Calculated properties

Compound & Symmetry & System & measured & Theory & Result \\
\hline
La3Mg2SbO9 & P-3c1 & - & - & HSE06 & calculated band gap 5.47 eV \\
orthorhombic BiEuLi & Pnma & - & - & r²SCAN & net magnetic moment 2.33 μB/atom \\
rhombohedral AuCl$_2$Li & R$\bar{3}$m & - & - & HSE06 & calculated least direct gap 4.54 eV \\
monoclinic BeGeN$_2$ & Cm & - & BeGeN2 (Pmc21): band gap 4.9 eV (powder, diffuse reflectance) & HSE06 & calculated band gap 4.66 eV \\
orthorhombic B$_2$Li$_2$S$_5$ & Fmm2 & - & - & r²SCAN & shear modulus 7.8 GPa \\
tetragonal AuLi$_2$Sn$_2$ & I4$_1$/amd & - & - & r²SCAN & density 7.18 g/cm³; cohesive energy 3.09 eV/atom; states at Fermi level 0.268 per eV per atom \\
orthorhombic AlCoSi & Cmce & - & - & r²SCAN & volume 13.2 Å³/atom \\
cubic BiCs$_2$O$_6$Pa & Fm$\bar{3}$m & - & - & HSE06 & calculated least direct gap 2.41 eV \\
CsBaCrF5 & I4/mmm & - & - & r2SCAN+U+rVV10 & net magnetic moment 0.00 μB/atom \\
monoclinic elemental selenium & C2/m & - & Se (P21/c): volume 29.81 Å³/atom (299 K, diffraction) & PBE & volume 32.6 Å³/atom \\
tetragonal As$_3$Li$_4$Mn$_2$ & I4/mmm & - & - & PBE & formation energy -0.46 eV/atom \\
monoclinic molybdenum dichloride & C2/m & element: Mo & - & r2SCAN+U (U by linear response) & band gap by r2SCAN+U, with its own U and no V 3.78 eV \\
K4MgCr2F11 & C2/c & - & - & r2SCAN+U & density 3.09 g/cm³ \\
CdAl2SiAs4 & I-42m & - & - & PBE & volume 24.0 Å³/atom \\
hexagonal As$_3$CuK$_3$Zn$_2$ & P$\bar{6}$2m & - & - & r2SCAN, from the elastic constants & longitudinal sound speed of a polycrystal 4.16 km/s; shear sound speed of a polycrystal 2.37 km/s; Debye temperature from the elastic constants 258 K \\
tetragonal calcium yttrium aluminate & I4mm & - & - & HSE06 & calculated band gap 5.20 eV \\
rhombohedral MgN$_2$Zr & R$\bar{3}$m & - & - & r²SCAN & net magnetic moment 0.00 μB/atom \\
tetragonal Al$_2$Au$_2$U & P4/nmm & - & - & r²SCAN & net magnetic moment 0.00 μB/atom \\
rhombohedral KN$_2$U & R$\bar{3}$m & - & - & a search for the first reaction (r2SCAN), in part estimated by learned potentials & energy given off in reacting with ice 1.79 eV per molecule \\
orthorhombic Br$_4$K$_2$Mg & Cmmm & - & - & r2SCAN+rVV10 & formation energy -1.83 eV/atom \\
Eu2Pd6P3 & P-62m & - & - & r2SCAN+rVV10 & formation energy -0.90 eV/atom \\
cubic Cs$_2$I$_6$IrNa & Fm$\bar{3}$m & - & - & G0W0 with spin-orbit coupling & calculated band gap 2.19 eV \\
Ce2OsAl3 & R-3m & - & - & PBE & density 7.84 g/cm³; energy above competing phases 34 meV/atom; cohesive energy 5.02 eV/atom; states at Fermi level 1.51 per eV per atom \\
Mg2SeI2 & P-3m1 & - & - & r2SCAN+rVV10 & density 4.49 g/cm³; energy above competing phases 23 meV/atom; cohesive energy 3.15 eV/atom \\